We ran PBEsol on Fe$_{2}$BiLaO$_{6}$ in R32, no. 155 (spins ferromagnetic) and found that its a-axis length is 5.455 angstrom, its c-axis lattice parameter is 13.00 angstrom, its mass density is 8.265 g/cc and its nearest-neighbor distance averaged over all atoms is 2.029 angstrom.
We ran PBEsol on Ta$_{2}$CuAgS$_{6}$ in Cmmm, no. 65 and found that its volume is 19.2 Å^3/atom.
We ran PBE+D3(BJ) on NbW$_{2}$VS$_{8}$ in Pmm2, no. 25 (-1.5% biaxial strain in the (010) plane) and found that its longest V bond length in the first coordination shell is 2.366 angstrom and its out-of-plane strain ε$_{⊥}$ for the (010) orientation is 0.388 %.
We ran PBE on tetragonal Ruddlesden-Popper Sr3Hf2O7 in I4/mmm (-2.4% uniaxial strain along [110]) and found that its mean strain normal to the load axis is 0.697 %.
When GaP in P6$_{3}$/mmc, no. 194 (at 3 GPa) is calculated with WC, the electronic density of states near the Fermi level (within about 0.2 eV) is 0.111 states/eV per atom.
We ran revTPSS on In$_{5}$PAs$_{2}$Sb$_{2}$ in R3m, no. 160 (remark: doubtful) and found that its electronic density of states near the Fermi level (within about 0.2 eV) is 0.029 states/eV per atom.
We ran SevenNet-0 (machine-learned potential) on CsKH$_{6}$HfO$_{6}$ in R3, no. 146 and found that its lowest optical-branch frequency at the BZ center (negative for an imaginary mode) is 52.46 1/cm.
We ran PBE on cubic TiPbO$_{3}$ and found that its E$_{f}$ is -2.28 eV atom⁻¹. In the lab, TiPbO3 (P4mm) shows a formation enthalpy of -1195 kJ/mol (298 K).
When Al$_{4}$YCe in F-43m, no. 216 is calculated with rev-vdW-DF2, the volume is 20.6 Å^3/atom.
When CdSiNSb in P3m1 (+1.5% uniaxial strain along [1-100]) is calculated with MACE-MPA-0 (machine-learned potential), the volume is 21.8 Å^3/atom.
When rock salt NaH is calculated with PBEsol, the bulk modulus K is 24 GPa. In the lab, NaH (Fm-3m) shows a bulk modulus of 19.4 GPa (powder, high-pressure X-ray diffraction).
We ran MACE-MPA-0 (machine-learned potential) on Hg$_{5}$S$_{3}$Se$_{2}$ in R3m, no. 160 and found that its volume is 28.7 Å^3/atom.
We ran PBE0@PBE on GaIn$_{3}$Se$_{3}$S in P3m1, no. 156 (-0.5% biaxial strain in the (0001) plane) and found that its calculated lowest direct band-gap energy E$_{dir}$ is 1.826 eV.
We ran LDA on WPF in P-6m2 (at 1 GPa) and found that its volume is 13.9 Å^3/atom.
We ran PBE+D3(BJ) on In$_{4}$Se$_{3}$S in P3m1, no. 156 (-0.75% biaxial strain in the (0001) plane) and found that its volume is 28.1 Å^3/atom.
When Ni$_{4}$MoTi in F-43m, no. 216 is calculated with PBEsol, the E$_{f}$ is -0.16 eV atom⁻¹.